orthorhombic Sb<sub>2</sub>S<sub>3</sub> / r²SCAN+rVV10 / second-order elastic constant C<sub>33</sub> 45.6 GPa / second-order elastic constant C<sub>44</sub> 31.8 GPa / second-order elastic constant C<sub>66</sub> 9.0 GPa
Rh<sub>2</sub>VSn [I4/mmm, #139] / DFT (r2SCAN) / E<sub>f</sub> -0.49 eV atom⁻¹
monoclinic TlGaSe<sub>2</sub> / optB86b-vdW (remark: it relaxed far from the starting structure) / calculated minimum direct energy gap 1.20 eV
CuH [P63mc] / vdW-DF3-opt2 / V/N 8.0 Å^3/atom [measured: volume 8.36 Å³/atom (diffraction)]
rock-salt NaI / optB88-vdW / K<sub>0</sub> 18 GPa [measured: bulk modulus 15.1 GPa (rocksalt, 293 K)]
tetragonal rutile SnO<sub>2</sub> / PBE+D3 / calculated E<sub>g</sub> 0.84 eV [measured: band gap 3.59 eV]
kyawthuite (BiSbO<sub>4</sub>) / HSEsol / V/N 12.8 Å^3/atom [measured: volume 12.86 Å³/atom (293 K, diffraction)]
LaPdBi [F-43m] / PBE0 / calculated minimum direct energy gap 1.45 eV
MgO [Fm-3m] / rev-vdW-DF2 / TO(Γ) frequency 382 1/cm [measured: zone-centre TO phonon 401 cm⁻¹ (cubic)]
ErVO<sub>4</sub> [I4<sub>1</sub>/amd, #141] / DFT (r2SCAN) / K<sub>0</sub> 149 GPa [measured: bulk modulus 134 GPa (single crystal, single-crystal XRD in helium)]
A15-type V<sub>3</sub>Ge / vdW-DF3-opt2 / V/N 13.2 Å^3/atom [measured: volume 13.61 Å³/atom (diffraction)]
iseite (Mn<sub>2</sub>Mo<sub>3</sub>O<sub>8</sub>) / r²SCANh / local spin moment on Mn 4.16 μB / local spin moment on Mo 0.00 μB [measured: ordered moment 4.2 μB (for Mn, 2 K, neutron powder diffraction)]